First-principles data

## NaIn$_3$As$_2$S$_2$ (space group No. 115)
TPSSh results
calculated smallest direct gap: 1.136 eV

## rubidium gold sulfide RbAu$_3$S$_2$ (space group No. 12)
TPSSh results
calculated band gap: 2.2 eV

## alpha-zirconium monosilicide
hybrid DFT (HSE06) results
formation energy: -1.0 eV per atom
experiment: formation enthalpy -37 kcal/mol (FeB type, 298 K)

## chromium rhodium telluride CrRh$_2$Te$_4$ (space group No. 12)
PBEsol+DMFT results
largest lasting moment of a d shell in the paramagnet: 3.512 μB
largest instantaneous moment of a d shell: 3.726 μB

## VRuCoIn (space group P4mm)
r²SCAN+SOC results
calculated band gap: 0.0 eV

## ZnV2O6 (space group C2)
PET-MAD-S 1.6 (machine-learned potential) results
remark: doubtful
volume: 13 Å³ per atom
experiment: volume 11.07 Å³/atom (diffraction)

## carbon diselenide (CSe$_2$) (space group No. 205), P = 0.5 GPa
HSE06+D3 results
calculated band gap: 3.3 eV

## calcium bismuth oxide Ca$_5$Bi$_2$O$_2$ (space group No. 123), +1.2% (001) biaxial strain
PBEsol+D3 results
energy relative to the unstrained cell: 2.881 meV/atom
mean in-plane stress, positive in tension: 1.623 GPa

## hafnium iridium silicide HfIrSi (space group No. 189)
DFT-PBEsol results
formation energy: -1.1 eV per atom

## Fe$_5$B$_2$Si (space group No. 140), P = 6 GPa
DFT (r2SCAN) results
density of states within about 0.4 eV of the Fermi level: 0.572 states/eV per atom
spin polarisation near the Fermi level: -39.46 %
largest spin moment on one atom: 2.434 μB

## In$_3$AlGaPAs$_4$ (space group No. 5), -1.5% (100) biaxial strain
PET-MAD-S 1.6 (machine-learned potential) results
volume: 25 Å³ per atom

## La$_2$AsSb (space group No. 74)
DFT-PBEsol results
energy relative to the R-3m order: 17.35 meV/atom